Simulation summary

crystal	symmetry	theory	r2SCAN gap without the coupling [eV]	experiment
monoclinic KCN	Cc	r2SCAN meta-GGA	5.60	-
orthorhombic Al4SnO7	Pmn2_1	r2SCAN meta-GGA	3.97	-
monoclinic GaTaO4	C2/m	r2SCAN meta-GGA	4.27	GaTaO4 (P2/c): band gap 4.61 eV (powder, diffuse reflectance)
KTl2VO4	Pmn21	r2SCAN meta-GGA	2.24	-
orthorhombic GaSF	Pnnm	r2SCAN meta-GGA	3.64	-
tetragonal Cu2ICl	I-42d	r2SCAN meta-GGA	1.35	-
tetragonal TlBC4N4	I4_1/a	r2SCAN meta-GGA	5.38	-
CaAl2Si2-type BaMg2As2	P-3m1	r2SCAN meta-GGA	1.44	-
trigonal Mg3O(OH)4	P-3m1	r2SCAN meta-GGA	4.81	-
La2YAuTe5	Cmc21	r2SCAN meta-GGA	0.20	-
monoclinic KZnNpO5	C2/c	r2SCAN meta-GGA	1.14	-
monoclinic K2AuAsS4	P2_1/m	r2SCAN meta-GGA	1.08	-
monoclinic Li2SO4·H2O	P2_1	r2SCAN meta-GGA	6.48	-
monoclinic K2CeSe3	C2/m	r2SCAN meta-GGA	1.27	-
monoclinic TlCuTc2O8	C2/m	r2SCAN meta-GGA	0.73	-
orthorhombic K4SnTe2Se2	Pnma	r2SCAN meta-GGA	2.00	-